PBE+U run on CdF₆RbV (space group Imma) finished: volume = 18 Å³/atom
SevenNet-l3i5+D3(BJ) (machine-learned potential) run on HfO₆SnSr₂ (space group I4/m) finished: volume = 14 Å³/atom
DFT (PBEsol) run on cubic O₃SrTi (space group Pm3̄m), 7.5 GPa finished: volume = 11 Å³/atom [lab value: O3SrTi (Pm-3m) at ambient pressure: volume 11.91 Å³/atom (diffraction)]
DFT (PBEsol) run on MoNiPt (space group Imm2), uniaxial strain ε = +1% along [001] finished: volume = 14 Å³/atom